Relaxed structures from a DFT study of Mn on Pb's site in PbTiO3 (P4mm)

They can include metastable forms and reference structures, such as a clean host or a free molecule. Learned potentials proposed many of the starting structures, and made any amorphous part.

A periodic cell (MnO36Pb11Ti12, charge +3), relaxed in r2SCAN with forces of up to 0.28 eV/Å left:
60
Lattice="7.6846 -3.8423 4.4826 3.8423 7.6846 -4.4826 -3.8423 7.6846 4.4826" pbc="T T T"
O 3.904 5.726 -2.865
Ti 2.023 9.595 -2.359
Ti 5.838 5.776 -2.296
O 1.948 5.809 -0.61
O 1.964 9.511 -0.594
O 5.812 5.761 -0.53
Pb 0.147 7.576 0.048
Pb 0.198 11.501 -0.017
Pb -0.055 3.858 0.139
Pb 3.871 3.912 0.134
Pb 7.796 3.909 0.055
Pb 3.886 11.474 0.122
Pb 3.882 7.714 0.153
Mn 0.002 14.767 0.337
O 5.798 0.051 1.539
O 9.963 3.807 1.475
O 1.655 -0.005 1.635
O 7.749 2.012 1.643
O 3.786 1.847 1.691
O 2.01 3.858 1.733
O 5.724 3.856 1.689
O 7.743 5.639 1.697
O 3.921 5.788 1.726
O 1.959 7.69 1.704
O 0.014 9.596 1.681
O 1.957 11.557 1.681
O -0.021 5.763 1.765
O 3.924 9.625 1.799
O 0.024 2.162 1.862
O 5.885 7.703 1.864
Ti 5.757 1.95 2.088
Ti 9.603 1.882 2.116
Ti 5.819 5.794 2.14
Ti 1.923 9.622 2.145
Ti 5.895 9.691 2.133
Ti 1.871 1.912 2.213
Ti 1.913 5.763 2.162
O 5.743 -1.737 3.829
O 5.81 1.858 3.84
O 1.939 5.826 3.919
O -2.381 6.028 3.902
O 1.901 9.601 3.904
O 6.332 9.946 3.901
O 1.912 1.943 3.984
O 5.837 5.759 4.005
O 7.972 -3.116 4.066
Pb 3.752 3.793 4.407
Pb 3.7 7.795 4.447
Pb 3.933 -0.032 4.546
Pb -0.042 7.717 4.575
Ti 5.774 5.789 5.899
O 3.857 1.993 5.984
O 1.927 3.897 6.111
O 5.768 3.88 6.093
O 3.88 5.844 6.053
O -0.008 5.884 6.146
O 5.829 7.706 6.121
O 5.692 0.057 6.238
Ti 5.684 2.031 6.611
Ti 1.982 5.824 6.563

A periodic cell (MnO36Pb11Ti12, charge +3, atomic moments summing to 3.8 μB), relaxed in r2SCAN with forces of up to 0.10 eV/Å left:
60
Lattice="7.6846 -3.8423 4.4826 3.8423 7.6846 -4.4826 -3.8423 7.6846 4.4826" pbc="T T T"
Mn 3.837 7.683 -3.205
O 3.844 5.839 -2.853
Ti 5.839 5.701 -2.391
O 1.998 2.029 -0.557
O 1.888 5.672 -0.627
O 5.823 5.73 -0.631
O 1.914 9.713 -0.627
Pb 3.879 3.845 0.048
Pb 7.714 3.844 0.025
Pb -0.025 3.854 0.049
Pb -0.044 7.684 0.084
Pb 3.822 7.704 0.147
Pb 7.662 7.716 0.087
Pb -0.012 11.519 0.053
Pb 3.903 11.53 0.108
O 1.839 0.001 1.626
O 5.763 0 1.62
O -0.001 1.843 1.624
O 3.842 1.895 1.638
O 7.686 1.928 1.647
O 9.682 3.847 1.647
O -0.005 5.76 1.64
O 3.827 5.753 1.611
O 5.739 7.687 1.612
O -0.002 9.608 1.646
O 3.843 9.618 1.629
O 1.891 3.845 1.653
O 5.756 3.835 1.674
O 7.68 5.753 1.657
O 1.919 7.687 1.652
O 1.899 11.531 1.675
Ti 9.541 1.841 2.099
Ti 5.76 1.909 2.094
Ti 1.988 1.997 2.078
Ti 1.903 5.77 2.092
Ti 5.737 5.755 2.091
Ti 9.54 5.849 2.098
Ti 1.905 9.596 2.105
Ti 5.775 9.607 2.161
O 1.962 1.978 3.843
O 5.709 -1.779 3.915
O 5.762 1.847 3.856
O -1.827 5.643 3.925
O 1.921 5.744 3.858
O 5.738 5.831 3.851
O 5.693 9.473 3.905
O 1.929 9.609 3.868
Pb -0.016 7.668 4.511
Pb 3.854 3.842 4.616
Pb 3.824 7.645 4.557
O 5.782 0.012 6.13
O 0.017 5.783 6.139
O 5.786 7.677 6.135
O 3.849 1.893 6.178
O 5.779 3.841 6.22
O 1.923 3.852 6.215
O 3.859 5.788 6.177
Ti 1.952 5.786 6.649
Ti 5.769 1.934 6.658
Ti 5.769 5.75 6.66

A periodic cell (MnO36Pb11Ti12, charge +1, atomic moments summing to 3.8 μB), relaxed in r2SCAN:
60
Lattice="7.6846 -3.8423 4.4826 3.8423 7.6846 -4.4826 -3.8423 7.6846 4.4826" pbc="T T T"
Mn 3.839 7.683 -3.209
O 3.842 5.844 -2.848
Ti 5.848 5.699 -2.399
O 1.986 1.964 -0.556
O 1.886 5.729 -0.633
O 5.81 5.742 -0.643
O 1.89 9.644 -0.63
Pb 7.705 3.844 0.017
Pb 3.859 3.857 0.014
Pb -0.018 11.52 0.032
Pb -0.033 7.684 0.076
Pb 7.671 7.723 0.052
Pb 3.883 11.514 0.057
Pb 3.86 7.709 0.156
O 1.837 0.002 1.627
O -0.004 1.838 1.631
O 3.843 1.894 1.647
O 1.891 3.847 1.649
O 5.747 3.837 1.637
O 9.685 3.845 1.631
O 3.829 5.762 1.632
O 1.922 7.686 1.646
O 5.777 0.003 1.659
O 7.686 1.945 1.659
O 7.679 5.732 1.664
O -0.009 5.768 1.659
O 5.756 7.683 1.654
O -0.003 9.597 1.659
O 3.842 9.604 1.656
O 1.896 11.528 1.668
Ti 9.535 1.844 2.097
Ti 5.762 1.92 2.099
Ti 1.993 1.998 2.073
Ti 5.74 5.746 2.101
Ti 1.901 5.77 2.096
Ti 9.53 5.842 2.099
Ti 1.911 9.597 2.108
Ti 5.78 9.621 2.176
O 1.959 1.952 3.828
O 5.722 -1.864 3.921
O 5.766 1.917 3.856
O -1.857 5.724 3.929
O 1.919 5.774 3.854
O 5.754 5.763 3.857
O 1.921 9.593 3.866
O 5.717 9.554 3.918
Pb 7.651 0.014 4.507
Pb 3.832 7.642 4.531
Pb 0.015 7.664 4.508
Pb 3.845 3.843 4.617
O 5.783 0.011 6.162
O 3.846 1.906 6.19
O 5.773 3.843 6.189
O 1.909 3.851 6.186
O 0.016 5.789 6.15
O 3.856 5.778 6.193
O 5.792 7.677 6.161
Ti 5.759 1.946 6.667
Ti 5.767 5.741 6.666
Ti 1.958 5.769 6.66

A periodic cell (MnO36Pb11Ti12, charge -1, atomic moments summing to 2 μB), relaxed in r2SCAN with forces of up to 0.12 eV/Å left:
60
Lattice="7.6846 -3.8423 4.4826 3.8423 7.6846 -4.4826 -3.8423 7.6846 4.4826" pbc="T T T"
Mn 3.839 7.684 -3.001
O 3.845 5.789 -2.824
Ti 5.809 5.73 -2.398
O 2.005 2 -0.584
O 1.893 5.742 -0.64
O 5.806 5.767 -0.632
O 1.908 9.625 -0.622
Pb 3.835 3.84 0.045
Pb -0.018 3.852 0.027
Pb 7.698 3.86 0.026
Pb -0.005 11.521 0.037
Pb -0.03 7.679 0.084
Pb 3.856 7.702 0.103
Pb 7.693 7.703 0.072
Pb 3.864 11.531 0.076
O 1.893 0.001 1.641
O 5.759 -0.004 1.634
O -0.005 1.895 1.639
O 3.851 1.92 1.628
O 7.675 1.917 1.628
O 5.77 3.844 1.628
O 9.629 3.847 1.649
O 1.899 3.857 1.628
O -0.011 5.758 1.637
O 7.677 5.751 1.644
O -0.002 9.607 1.639
O 3.834 5.747 1.671
O 1.89 7.684 1.671
O 5.782 7.691 1.682
O 3.845 9.615 1.691
O 1.91 11.516 1.659
Ti 5.763 1.925 2.077
Ti 9.565 1.881 2.076
Ti 1.959 1.964 2.074
Ti 1.911 5.763 2.1
Ti 5.754 5.756 2.1
Ti 9.567 5.806 2.094
Ti 1.918 9.602 2.109
Ti 5.773 9.611 2.176
O 1.941 1.94 3.838
O 5.77 1.92 3.841
O 5.689 -1.836 3.897
O -1.834 5.696 3.913
O 1.898 5.753 3.864
O 5.779 5.758 3.863
O 5.708 9.536 3.922
O 1.911 9.604 3.874
Pb 0.004 7.666 4.514
Pb 3.85 7.661 4.546
Pb 3.835 3.833 4.625
O 5.764 0.021 6.14
O 0.019 5.766 6.126
O 5.772 7.666 6.125
O 3.849 1.924 6.181
O 1.915 3.845 6.176
O 5.782 3.844 6.166
O 3.85 5.768 6.17
Ti 5.764 1.931 6.65
Ti 1.938 5.769 6.634
Ti 5.767 5.756 6.636

A periodic cell (MnO36Pb11Ti12, atomic moments summing to 2.9 μB), relaxed in r2SCAN with forces of up to 0.14 eV/Å left:
60
Lattice="7.6846 -3.8423 4.4826 3.8423 7.6846 -4.4826 -3.8423 7.6846 4.4826" pbc="T T T"
Mn 3.839 7.683 -3.076
O 3.839 5.808 -2.83
Ti 5.822 5.723 -2.386
O 1.998 1.984 -0.571
O 1.879 5.723 -0.646
O 5.815 5.744 -0.626
O 1.893 9.645 -0.611
Pb 3.858 3.858 0.017
Pb 7.713 3.851 0.022
Pb -0.011 11.531 0.033
Pb -0.029 7.687 0.078
Pb 3.862 7.708 0.138
Pb 7.682 7.709 0.069
Pb 3.869 11.522 0.067
O 1.873 0.008 1.64
O 5.766 0 1.647
O 0.001 1.875 1.64
O 3.848 1.908 1.631
O 7.68 1.926 1.643
O 5.758 3.837 1.635
O 9.648 3.841 1.648
O 1.904 3.855 1.632
O -0.007 5.763 1.646
O 3.833 5.758 1.638
O 1.911 7.687 1.646
O 7.679 5.743 1.663
O 5.762 7.687 1.661
O -0.006 9.605 1.651
O 3.844 9.606 1.664
O 1.907 11.525 1.669
Ti 5.762 1.921 2.087
Ti 9.54 1.851 2.081
Ti 1.987 1.993 2.066
Ti 1.905 5.77 2.088
Ti 5.753 5.751 2.1
Ti 9.557 5.816 2.112
Ti 1.913 9.604 2.105
Ti 5.779 9.618 2.175
O 5.767 1.916 3.847
O 1.965 1.959 3.821
O 1.913 5.769 3.849
O 5.701 -1.847 3.912
O -1.842 5.705 3.923
O 5.761 5.761 3.861
O 5.707 9.542 3.917
O 1.918 9.599 3.868
Pb 7.652 -0.004 4.511
Pb 3.832 7.644 4.526
Pb 0.001 7.662 4.507
Pb 3.838 3.839 4.624
O 0.018 5.778 6.141
O 5.777 7.671 6.141
O 5.772 0.016 6.153
O 3.846 1.913 6.186
O 1.909 3.847 6.182
O 5.777 3.841 6.175
O 3.851 5.776 6.179
Ti 5.761 1.934 6.661
Ti 5.765 5.744 6.653
Ti 1.945 5.767 6.65

A periodic cell (MnO36Pb11Ti12, charge +2, atomic moments summing to 2.9 μB), relaxed in r2SCAN with forces of up to 0.13 eV/Å left:
60
Lattice="7.6846 -3.8423 4.4826 3.8423 7.6846 -4.4826 -3.8423 7.6846 4.4826" pbc="T T T"
Mn 4.037 7.865 -3.353
O 3.952 5.973 -3.051
Ti 5.821 5.695 -2.275
O 2.026 5.83 -0.767
O 1.856 9.597 -0.552
O 5.715 5.605 -0.512
O 1.093 0.929 -0.171
Pb 7.751 3.852 0.001
Pb 0.138 7.519 -0.036
Pb 3.893 3.877 0.097
Pb 7.723 7.67 0.066
Pb 3.84 11.564 0.082
Pb 3.857 7.703 0.165
O 9.833 3.93 1.49
O 5.798 0.054 1.591
O 7.732 2.007 1.637
O 0.043 5.735 1.563
O 1.845 11.562 1.648
O 3.814 1.888 1.731
O 1.92 3.829 1.737
O 5.721 3.84 1.7
O 3.849 5.731 1.705
O 7.681 5.685 1.706
O 5.771 7.636 1.724
O 1.938 7.671 1.669
O -0.029 9.552 1.734
O 3.838 9.619 1.683
O 0.019 1.902 1.884
O 1.849 0.008 1.998
Ti 9.622 1.895 1.965
Ti 5.761 1.899 2.119
Ti 5.761 5.756 2.136
Ti 1.861 9.623 2.074
Ti 5.762 9.65 2.123
Ti 1.896 5.76 2.154
Ti 9.549 5.806 2.178
Ti 2.004 2.023 2.286
O 5.781 -1.745 3.814
O -1.783 5.746 3.769
O 1.942 9.672 3.84
O 5.802 1.801 3.878
O 1.851 5.779 3.907
O 5.739 9.579 3.878
O 1.989 2.01 4.044
O 5.823 5.798 3.991
Pb 7.8 7.979 4.327
Pb -0.341 7.724 4.448
Pb 3.652 7.822 4.395
Pb 7.684 -0.202 4.48
Pb 3.756 3.788 4.576
Ti 5.798 5.794 5.889
O 5.795 3.845 6.025
O 5.801 -0.035 6.123
O 3.888 5.843 6.069
O 5.895 7.72 6.107
O 3.862 1.88 6.16
O 1.924 3.886 6.173
O -0.04 5.829 6.178
Ti 5.805 1.963 6.488
Ti 1.967 5.831 6.55

A periodic cell (MnO36Pb11Ti12, charge +2, atomic moments summing to 4.7 μB), relaxed in r2SCAN with forces of up to 0.13 eV/Å left:
60
Lattice="7.6846 -3.8423 4.4826 3.8423 7.6846 -4.4826 -3.8423 7.6846 4.4826" pbc="T T T"
Mn 3.84 7.682 -3.215
O 3.842 5.841 -2.861
Ti 5.845 5.698 -2.4
O 2.011 1.997 -0.577
O 1.887 5.688 -0.639
O 5.809 5.724 -0.641
O 1.908 9.684 -0.636
Pb 3.874 3.842 0.023
Pb 7.71 3.84 0.017
Pb -0.01 11.532 0.023
Pb -0.034 7.683 0.064
Pb 3.846 7.702 0.145
Pb 7.669 7.717 0.07
Pb 3.889 11.523 0.069
O 1.839 -0.001 1.622
O 5.769 -0.001 1.634
O -0.002 1.838 1.619
O 3.839 1.889 1.643
O 7.684 1.933 1.644
O 1.889 3.842 1.645
O 9.687 3.844 1.639
O -0.004 5.76 1.634
O 3.826 5.754 1.614
O 1.921 7.687 1.636
O 5.745 7.682 1.631
O -0.001 9.606 1.627
O 3.843 9.613 1.634
O 5.751 3.831 1.653
O 7.677 5.74 1.657
O 1.896 11.532 1.654
Ti 9.537 1.84 2.089
Ti 5.757 1.91 2.094
Ti 1.989 1.997 2.077
Ti 5.737 5.748 2.094
Ti 1.902 5.77 2.085
Ti 9.535 5.846 2.092
Ti 1.907 9.596 2.089
Ti 5.777 9.615 2.158
O 1.953 1.968 3.836
O 1.923 5.755 3.847
O 1.916 9.609 3.849
O 5.711 -1.832 3.912
O 5.766 1.878 3.854
O -1.842 5.688 3.908
O 5.74 5.788 3.852
O 5.706 9.526 3.901
Pb 7.659 0.01 4.507
Pb 3.817 7.647 4.531
Pb -0.008 7.674 4.496
Pb 3.849 3.847 4.605
O 5.78 0.009 6.132
O 0.014 5.787 6.139
O 5.789 7.677 6.13
O 3.849 1.899 6.171
O 5.781 3.842 6.187
O 1.915 3.852 6.189
O 3.856 5.781 6.173
Ti 5.767 1.94 6.643
Ti 5.773 5.748 6.644
Ti 1.953 5.777 6.649

A periodic cell (MnO69Pb22Ti23, charge +1, atomic moments summing to 3.8 μB), relaxed in r2SCAN:
115
Lattice="-11.5269 3.8423 0 0 -11.5269 4.4826 -3.8423 7.6846 8.9651" pbc="T T T"
Mn -11.521 3.85 1.276
O -1.831 0.008 1.648
O -11.523 2.012 1.645
O -9.684 3.848 1.65
O -3.846 -1.883 1.685
O -9.632 -0.002 1.689
O -5.774 0.014 1.676
O -3.834 1.896 1.69
O -7.679 1.957 1.685
Ti -1.988 -1.987 2.109
Ti -9.615 -1.943 2.138
Ti -5.784 -1.902 2.132
Ti -9.534 1.854 2.114
Ti -5.756 1.929 2.14
Ti -1.98 2.001 2.126
O -5.761 -5.77 3.902
O -1.898 -5.781 3.896
O -9.617 -1.938 3.897
O -5.774 -1.914 3.891
O -1.942 -1.94 3.861
O -9.58 1.901 3.865
O -5.761 1.925 3.895
O -1.937 1.949 3.877
O -9.571 5.785 3.878
O -9.557 -5.723 3.955
Pb -7.683 -7.674 4.533
Pb -3.85 -7.657 4.549
Pb -11.519 -3.837 4.539
Pb -7.658 -3.817 4.565
Pb -3.84 -3.834 4.591
Pb -11.515 0.005 4.588
Pb -7.67 0.005 4.608
Pb -3.847 0.009 4.599
Pb -7.655 3.859 4.612
Pb -3.839 3.873 4.624
Pb -11.517 3.853 4.663
O -11.518 -5.842 6.141
O -5.739 -7.687 6.159
O -1.882 -7.675 6.175
O -7.669 -5.792 6.176
O -3.819 -5.766 6.164
O -9.625 -3.834 6.181
O -5.76 -3.848 6.166
O -1.912 -3.831 6.161
O -11.516 -1.909 6.164
O -7.687 -1.926 6.18
O -3.839 -1.92 6.167
O -9.6 0.011 6.181
O -5.76 0.001 6.181
O -11.52 1.933 6.166
O -7.68 1.929 6.188
O -3.837 1.924 6.185
O -13.44 3.846 6.165
O -9.602 3.846 6.172
O -5.757 3.846 6.198
O -11.521 5.761 6.175
O -7.675 5.764 6.196
O -13.439 7.69 6.2
Ti -5.728 -5.768 6.622
Ti -9.523 -5.688 6.61
Ti -1.901 -5.735 6.625
Ti -9.605 -1.899 6.639
Ti -5.761 -1.926 6.63
Ti -1.924 -1.92 6.629
Ti -9.596 1.923 6.641
Ti -5.758 1.924 6.641
Ti -13.45 5.775 6.637
Ti -9.588 5.774 6.633
Ti -5.744 5.774 6.693
O -5.739 -5.765 8.377
O -13.438 -1.902 8.38
O -9.607 -1.911 8.396
O -5.75 -1.933 8.386
O -13.45 1.917 8.383
O -9.6 1.934 8.399
O -5.753 1.931 8.401
O -5.801 5.726 8.44
O -13.45 5.77 8.395
O -9.594 5.779 8.393
O -13.397 9.572 8.438
Pb -7.706 3.818 9.047
Pb -3.84 3.839 9.017
Pb -11.507 7.666 9.035
Pb -7.669 7.692 9.014
Pb -11.532 -3.816 9.098
Pb -7.652 -3.834 9.101
Pb -3.835 -3.842 9.127
Pb -11.537 0.003 9.102
Pb -7.671 -0.02 9.096
Pb -3.84 -0.032 9.086
Pb -11.543 3.819 9.093
O -3.839 1.914 10.643
O -3.834 -5.771 10.704
O -9.601 -3.84 10.67
O -5.768 -3.846 10.699
O -11.523 -1.917 10.678
O -7.675 -1.922 10.678
O -3.835 -1.914 10.698
O -13.43 0.002 10.701
O -9.595 0.006 10.669
O -5.758 -0.011 10.671
O -11.524 1.928 10.677
O -7.673 1.932 10.662
O -13.446 3.833 10.671
O -5.73 3.841 10.654
O -9.598 3.856 10.659
O -11.537 5.773 10.653
Ti -9.597 -1.914 11.112
Ti -9.601 1.931 11.105
Ti -5.751 1.898 11.102
Ti -13.449 -1.905 11.174
Ti -5.743 -1.936 11.171
Ti -13.453 1.908 11.174
O -9.6 -1.916 12.875
O -5.795 -1.882 12.917

A periodic cell (MnO69Pb22Ti23, atomic moments summing to 2.9 μB), relaxed in r2SCAN:
115
Lattice="-11.5269 3.8423 0 0 -11.5269 4.4826 -3.8423 7.6846 8.9651" pbc="T T T"
Mn -11.522 3.846 1.464
O -3.848 -1.901 1.683
O -9.618 -0.005 1.69
O -5.761 0.01 1.683
O -1.875 0.007 1.661
O -7.676 1.938 1.688
O -3.837 1.913 1.69
O -11.522 1.966 1.661
O -9.642 3.846 1.662
Ti -1.976 -1.979 2.114
Ti -9.614 -1.936 2.138
Ti -5.778 -1.904 2.132
Ti -9.55 1.873 2.129
Ti -5.757 1.927 2.14
Ti -1.963 1.98 2.138
O -5.767 -5.763 3.9
O -1.905 -5.779 3.892
O -9.527 -5.692 3.942
O -9.611 -1.934 3.896
O -5.764 -1.913 3.891
O -1.943 -1.943 3.869
O -9.582 1.904 3.884
O -5.76 1.922 3.898
O -1.932 1.943 3.892
O -9.574 5.784 3.88
Pb -7.714 -7.685 4.546
Pb -11.527 -3.874 4.548
Pb -3.853 -7.668 4.561
Pb -7.663 -3.824 4.562
Pb -3.839 -3.836 4.593
Pb -11.52 -0.002 4.592
Pb -7.674 0.004 4.607
Pb -3.842 0.003 4.602
Pb -11.517 3.85 4.598
Pb -7.663 3.855 4.614
Pb -3.838 3.866 4.624
O -11.52 -5.801 6.147
O -5.754 -7.685 6.167
O -1.897 -7.675 6.174
O -7.668 -5.776 6.172
O -3.825 -5.765 6.167
O -9.613 -3.83 6.173
O -5.759 -3.847 6.168
O -1.918 -3.837 6.161
O -11.518 -1.912 6.163
O -7.681 -1.923 6.179
O -3.839 -1.928 6.166
O -9.596 0.007 6.172
O -5.752 0 6.178
O -11.522 1.91 6.178
O -7.678 1.918 6.183
O -3.839 1.929 6.179
O -13.458 3.845 6.182
O -9.583 3.847 6.186
O -5.764 3.847 6.187
O -11.519 5.781 6.189
O -7.674 5.768 6.186
O -13.445 7.691 6.188
Ti -5.733 -5.769 6.622
Ti -9.537 -5.7 6.608
Ti -1.906 -5.745 6.625
Ti -9.604 -1.901 6.629
Ti -5.757 -1.928 6.63
Ti -1.918 -1.917 6.628
Ti -9.604 1.927 6.635
Ti -5.757 1.925 6.635
Ti -13.443 5.769 6.635
Ti -9.595 5.768 6.636
Ti -5.751 5.773 6.69
O -5.746 -5.763 8.379
O -13.442 -1.908 8.381
O -9.604 -1.916 8.386
O -5.75 -1.933 8.386
O -13.449 1.914 8.385
O -9.606 1.925 8.394
O -5.758 1.929 8.394
O -5.831 5.698 8.431
O -13.447 5.771 8.394
O -9.59 5.768 8.396
O -13.368 9.539 8.426
Pb -7.7 3.826 9.045
Pb -3.838 3.874 9.028
Pb -11.507 7.675 9.043
Pb -7.637 7.694 9.026
Pb -11.529 -3.825 9.099
Pb -7.658 -3.84 9.101
Pb -3.837 -3.843 9.131
Pb -11.535 0.002 9.094
Pb -7.674 -0.012 9.085
Pb -3.837 -0.017 9.081
Pb -11.539 3.829 9.09
O -3.839 1.917 10.643
O -3.837 -5.77 10.704
O -9.595 -3.838 10.664
O -5.768 -3.841 10.699
O -11.521 -1.922 10.666
O -7.676 -1.914 10.663
O -3.834 -1.91 10.695
O -13.428 0 10.697
O -9.598 0.004 10.66
O -5.758 -0.007 10.655
O -11.524 1.926 10.663
O -7.676 1.923 10.659
O -13.445 3.834 10.66
O -9.602 3.85 10.658
O -5.744 3.834 10.65
O -11.534 5.768 10.656
Ti -9.597 -1.916 11.111
Ti -9.602 1.929 11.106
Ti -5.752 1.902 11.099
Ti -13.446 -1.912 11.168
Ti -5.748 -1.927 11.16
Ti -13.448 1.911 11.166
O -9.597 -1.917 12.87
O -5.83 -1.848 12.901

A periodic cell (MnO36Pb11Ti12, charge +1, net moment 4 μB), relaxed in HSE06 with forces of up to 0.23 eV/Å left:
60
Lattice="7.6846 -3.8423 4.4826 3.8423 7.6846 -4.4826 -3.8423 7.6846 4.4826" pbc="T T T"
Mn 3.839 7.685 -3.183
O 3.84 5.851 -2.845
Ti 5.846 5.695 -2.393
O 1.88 5.722 -0.664
O 5.814 5.732 -0.675
O 1.888 9.653 -0.663
O 1.977 1.958 -0.598
Pb 7.712 3.842 0.064
Pb -0.031 3.85 0.07
Pb 3.861 3.859 0.058
Pb -0.027 7.691 0.12
Pb 7.662 7.732 0.099
Pb -0.017 11.52 0.075
Pb 3.889 11.512 0.096
Pb 3.856 7.709 0.179
O 1.832 -0.002 1.63
O -0.003 1.833 1.634
O 3.842 1.892 1.643
O 1.896 3.846 1.647
O 5.748 3.837 1.63
O 9.692 3.843 1.634
O 3.833 5.766 1.631
O 1.93 7.687 1.646
O 5.773 0.004 1.656
O 7.687 1.942 1.656
O 7.683 5.737 1.659
O -0.006 5.768 1.655
O 5.751 7.68 1.652
O -0.001 9.601 1.659
O 3.84 9.603 1.656
O 1.901 11.527 1.666
Ti 9.532 1.846 2.104
Ti 5.761 1.921 2.1
Ti 1.995 1.998 2.075
Ti 5.746 5.742 2.106
Ti 1.901 5.77 2.101
Ti 9.531 5.84 2.105
Ti 1.907 9.596 2.114
Ti 5.782 9.621 2.17
O 5.766 1.914 3.82
O 1.964 1.958 3.792
O 1.921 5.773 3.821
O 5.752 5.763 3.823
O 1.922 9.599 3.834
O 5.727 -1.867 3.879
O -1.865 5.729 3.889
O 5.728 9.562 3.876
Pb 0.013 7.668 4.536
Pb 3.82 7.641 4.573
Pb 3.845 3.843 4.655
O 0.009 5.791 6.149
O 5.781 0.004 6.156
O 3.847 1.907 6.187
O 1.91 3.85 6.183
O 5.77 3.84 6.185
O 3.855 5.779 6.187
O 5.787 7.682 6.156
Ti 5.763 1.943 6.664
Ti 5.769 5.741 6.662
Ti 1.956 5.769 6.654

A periodic cell (MnO36Pb11Ti12, net moment 3 μB), relaxed in HSE06 with forces of up to 0.11 eV/Å left:
60
Lattice="7.6846 -3.8423 4.4826 3.8423 7.6846 -4.4826 -3.8423 7.6846 4.4826" pbc="T T T"
Mn 3.838 7.684 -3.053
O 3.845 5.799 -2.826
Ti 5.823 5.715 -2.384
O 1.886 5.725 -0.659
O 5.81 5.744 -0.665
O 1.899 9.643 -0.655
O 2 1.988 -0.617
Pb -0.024 3.815 0.067
Pb 7.74 3.848 0.062
Pb 3.862 3.855 0.069
Pb -0.025 7.686 0.121
Pb 3.856 7.703 0.121
Pb 7.676 7.714 0.105
Pb 3.873 11.521 0.106
Pb -0.012 11.556 0.074
O 1.884 -0.004 1.641
O 5.762 0.004 1.639
O -0.009 1.886 1.645
O 3.842 1.909 1.638
O 7.686 1.929 1.647
O 1.902 3.843 1.64
O 5.766 3.839 1.633
O 3.835 5.744 1.647
O -0.005 5.754 1.643
O 0.001 9.612 1.648
O 9.638 3.848 1.652
O 7.683 5.743 1.656
O 1.901 7.684 1.655
O 5.777 7.682 1.661
O 3.84 9.619 1.664
O 1.905 11.527 1.662
Ti 5.762 1.924 2.092
Ti 9.551 1.865 2.107
Ti 1.974 1.978 2.083
Ti 1.908 5.767 2.101
Ti 5.75 5.753 2.107
Ti 9.551 5.819 2.111
Ti 1.916 9.599 2.115
Ti 5.772 9.611 2.173
O 5.761 1.917 3.811
O 1.962 1.957 3.802
O 1.916 5.762 3.821
O 5.758 5.76 3.825
O 1.917 9.601 3.834
O 5.696 -1.841 3.859
O -1.838 5.7 3.869
O 5.707 9.542 3.875
Pb -0.026 7.669 4.545
Pb 3.825 7.652 4.565
Pb 3.843 3.841 4.654
O 5.769 0.004 6.141
O 0.006 5.777 6.132
O 5.776 7.685 6.138
O 3.847 1.915 6.182
O 1.914 3.848 6.18
O 5.778 3.842 6.178
O 3.85 5.78 6.176
Ti 1.94 5.773 6.64
Ti 5.772 5.753 6.646
Ti 5.766 1.93 6.651

A periodic cell (MnO36Pb11Ti12, charge +3), relaxed in HSE06 with forces of up to 0.12 eV/Å left:
60
Lattice="7.6846 -3.8423 4.4826 3.8423 7.6846 -4.4826 -3.8423 7.6846 4.4826" pbc="T T T"
O 3.903 5.723 -2.885
Ti 2.033 9.609 -2.356
Ti 5.838 5.774 -2.314
O 1.959 5.81 -0.658
O 5.811 5.762 -0.591
O 1.975 9.515 -0.635
Pb 0.204 11.504 -0.004
Pb 7.78 3.911 0.09
Pb 0.152 7.574 0.082
Pb 7.764 7.659 0.103
Pb -0.063 3.889 0.19
Pb 3.89 3.928 0.181
Pb 3.898 7.713 0.193
Pb 3.902 11.473 0.158
Mn -0.021 14.773 0.345
O 5.796 0.057 1.543
O 9.983 3.799 1.465
O 1.636 -0.01 1.622
O 7.746 2.014 1.649
O 3.775 1.846 1.675
O 2.006 3.868 1.727
O 5.729 3.864 1.698
O 7.74 5.638 1.703
O 3.937 5.8 1.74
O 1.962 7.688 1.694
O 0.01 9.599 1.665
O 1.96 11.544 1.665
O 0.024 2.163 1.834
O -0.024 5.773 1.768
O 3.937 9.619 1.801
O 5.892 7.694 1.875
Ti 9.595 1.867 2.105
Ti 5.748 1.956 2.095
Ti 1.865 1.917 2.208
Ti 1.916 5.766 2.175
Ti 5.824 5.802 2.17
Ti 1.926 9.618 2.152
Ti 5.896 9.698 2.159
O 5.743 -1.736 3.783
O 5.783 1.87 3.808
O 1.92 1.928 3.936
O 1.942 5.823 3.891
O -2.367 6.016 3.882
O 1.902 9.611 3.869
O 6.312 9.947 3.894
O 5.835 5.76 4.005
Pb 3.744 3.787 4.436
Pb 3.694 7.801 4.487
Pb -0.042 7.712 4.603
Ti 5.772 5.784 5.888
O 3.85 1.994 6.001
O 3.886 5.836 6.046
O 1.931 3.889 6.114
O 5.766 3.877 6.089
O -0.012 5.88 6.133
O 5.819 7.691 6.125
O 5.691 0.061 6.232
Ti 5.681 2.04 6.627
Ti 1.98 5.829 6.561
O 4.147 4.51 8.547
